Calculated properties

MS2 predicts that YRh3C [Pm-3m, no. 221] has a calculated band gap of 0.0 eV. r2SCANh gives BaHgO2 [R-3m, no. 166] a calculated band gap of 3.7 eV. r2SCAN+D3(BJ) predicts that rock salt SrS has a calculated band gap of 2.9 eV. As measured, it has a band gap of 4.1 eV. PW91 predicts that Ti2AlN MAX phase (pressurized to 15 GPa) has a calculated band gap of 0.0 eV. Experiment gives Ti2AlN (MAX phase, P63/mmc) at ambient pressure a band gap of 0 eV (a metal, no gap). HSE03 gives chalcopyrite AgAlS2 a calculated band gap of 2.9 eV. Measurements on it find a band gap of 3.13 eV (single crystal, room-temperature gap). HSE06@PBE predicts that SiO2 [Cc, no. 9] (pressurized to 9 GPa) has a calculated band gap of 8.1 eV. When SiO2 (quartz, P3121) at ambient pressure is measured, the band gap is 9.0 eV (approximate). HSE06@PBE gives Be2C [Fm-3m, no. 225] (+1.5% equibiaxial strain in (001)) a calculated band gap of 1.7 eV. HSE06@PBE gives LiBGeO4 [I-4, no. 82] (pressurized to 1.5 GPa) a calculated band gap of 6.7 eV. hybrid DFT (HSE06) predicts that hexagonal diamond Si (pressurized to 8 GPa) has a calculated band gap of 0.8 eV. When Si (4-layer polytype, P63/mmc) at ambient pressure is measured, the band gap is 1.2 eV (optical transmission). GW (G₀W₀@PBE) predicts that InGaN2 [P-4m2, no. 115] has a calculated band gap of 0.9 eV. In the lab, In0.5Ga0.5N (alloy, wurtzite, P63mc) shows a band gap of 1.75 eV (film, 295 K, optical absorption). DFT (LDA) predicts that GaAlN2 [P4/mmm, no. 123] (at the lattice parameters of ScAlN2) has a calculated band gap of 0.4 eV. HSEsol predicts that BeZnS2 [P-4m2, no. 115] (under uniaxial strain of -3.6% in the [100] direction) has a calculated band gap of 3.6 eV. PBE0@PBE gives Sr2ZnN2 [I4/mmm] (on the lattice of Ca2ZnN2) a calculated band gap of 2.3 eV. GW (G₀W₀@PBEsol) gives 3C-GaP a calculated band gap of 2.1 eV. Experimentally, GaP (F-43m) has a band gap of 2.3 eV (p-type). HSE03 predicts that CdZnS2 [R3m, no. 160] has a calculated band gap of 2.3 eV. HSE06@PBE gives zinc blende ZnO (pressurized to 8 GPa) a calculated band gap of 2.6 eV. When ZnO (zinc blende, F-43m) at ambient pressure is measured, the band gap is 3.27 eV. PW91 predicts that rock salt MgSe [Fm-3m, no. 225] has a calculated band gap of 1.8 eV. When MgSe (zincblende, F-43m) is measured, the band gap is 4.0 eV. LAK gives ScNi2Si2 [I4/mmm, no. 139] a calculated band gap of 0.0 eV. r2SCAN+D4 predicts that wurtzite CdS has a calculated band gap of 1.6 eV. In the lab, CdS (P63mc) shows a band gap of 2.42 eV (bulk). LAK gives antifluorite Mg2Sn [Fm-3m, no. 225] (pressurized to 1 GPa) a calculated band gap of 0.0 eV. In the lab, Mg2Sn (antifluorite, Fm-3m) at ambient pressure shows a band gap of 0.21 eV (298 K). DFT (PBEsol) gives C54 TiSi2 a calculated band gap of 0.0 eV. Experimentally, it has a band gap of 0 eV (face-centred orthorhombic, a metal, no gap). HSE06@PBE predicts that rutile ZnF2 [P42/mnm] (+1% biaxial strain in the (001) plane) has a calculated band gap of 6.1 eV. In the lab, unstrained ZnF2 (P42/mnm) shows a band gap of 7.0 eV. SCAN gives BaGeF6 [R-3m, no. 166] a calculated band gap of 6.8 eV. hybrid DFT (HSE06) gives rock-salt SrSe [Fm-3m] a calculated band gap of 3.4 eV. Measurements on it find a band gap of 3.81 eV (NaCl type, single crystal, 2 K, indirect, X conduction band to Gamma valence band).